Calculated properties

Calculations on CuIn2GeO6 [Pbca] with DFT-r2SCAN yield a net spin moment of 0.00 μB/atom.
Calculations on lithium nickel dioxide (LiNiO2) [C2/c] with r2SCAN+U yield a net spin moment of 0.00 μB/atom.
With DFT-r2SCAN, we obtain for ScGa2N3 [Imm2] a net spin moment of 0.00 μB/atom.
Calculations on boron(III) fluoride (BF3) [P21/c] with r2SCAN+rVV10 yield a net spin moment of 0.00 μB/atom.
With r2SCAN+rVV10, we obtain for AuGe2SiAs3 [R3m] a net spin moment of 0.00 μB/atom.
With DFT-r2SCAN, we obtain for MnNiAl2 [P4/mmm] a net spin moment of 0.72 μB/atom. Measurements on Ni0.5Mn0.5Al (alloy, Pm-3m) find a saturation moment per atom of 0.385 μB (4 K, vibrating sample magnetometry).
With DFT-r2SCAN, we obtain for NiZn2Al [P21/m] a net spin moment of 0.00 μB/atom.
With r2SCAN+rVV10, we obtain for Au2SnO4 [P2/m] a net spin moment of 0.00 μB/atom.
Calculations on Mo7Si3 [Cmmm] with DFT-r2SCAN yield a net spin moment of 0.00 μB/atom.
Calculations on Mn2Pt2AlSi [P21/m] with DFT-r2SCAN (remark: the magnetic order is undecided) yield a net spin moment of 1.33 μB/atom.
With r2SCAN+rVV10, we obtain for chalcopyrite MgSnAs2 a net spin moment of 0.00 μB/atom.
With r2SCAN+U, we obtain for cupric tungstate (CuWO4) [P2/c] (remark: the magnetic order is undecided) a net spin moment of 0.17 μB/atom.
With r2SCAN+rVV10, we obtain for Sn2NbSiS6 [C2] a net spin moment of 0.00 μB/atom.
With r2SCAN+U+rVV10, we obtain for MnCrF7 [C2] a net spin moment of 0.00 μB/atom.
Calculations on MnCu2 [C2/m] with DFT-r2SCAN yield a net spin moment of 0.00 μB/atom.
With r2SCAN+U, we obtain for Cu3MgO4 [P-43n] a net spin moment of 0.00 μB/atom.
Calculations on NbIn5Al [P4/mmm] with DFT-r2SCAN yield a net spin moment of 0.00 μB/atom.
Calculations on Ni3In2Bi5 [P-1] with r2SCAN+rVV10 yield a net spin moment of 0.00 μB/atom.
With DFT-r2SCAN, we obtain for Co2PdTe2 [I4/mmm] (remark: the magnetic order is undecided) a net spin moment of 0.00 μB/atom.
Calculations on MnRe2O6 [P-31m] with DFT-r2SCAN yield a net spin moment of 0.00 μB/atom.
With DFT-r2SCAN, we obtain for NaNbO3 [C2/c] a net spin moment of 0.00 μB/atom.
Calculations on MgSc2ZrO6 [Ibca] with DFT-r2SCAN yield a net spin moment of 0.00 μB/atom.
Calculations on Ge3As2Se3 [C2] with r2SCAN+rVV10 yield a net spin moment of 0.00 μB/atom.
Calculations on Y2Zn2O5 [Pc] with DFT-r2SCAN yield a net spin moment of 0.00 μB/atom.
Calculations on YRhGaSb3 [P4/nmm] with r2SCAN+rVV10 (remark: the magnetic order is undecided) yield a net spin moment of 0.00 μB/atom.
Calculations on Zn2SnSiN4 [P21/c] with r2SCAN+rVV10 yield a net spin moment of 0.00 μB/atom.
Calculations on CaMnTiN3 [Cc] with DFT-r2SCAN yield a net spin moment of 0.67 μB/atom.
Calculations on PtIrBr7 [C2221] with r2SCAN+rVV10 yield a net spin moment of 0.00 μB/atom.
With DFT-r2SCAN, we obtain for TiNbMn2 [Fm-3m] a net spin moment of 0.15 μB/atom.
Calculations on ZnGaAsPo [R3m] with DFT-r2SCAN yield a net spin moment of 0.00 μB/atom.
With DFT-r2SCAN, we obtain for Sr2MnOS3 [Cmc21] a net spin moment of 0.00 μB/atom.
Calculations on Ga2RuO6 [P42/mnm] with DFT-r2SCAN (remark: the magnetic order is undecided) yield a net spin moment of 0.22 μB/atom.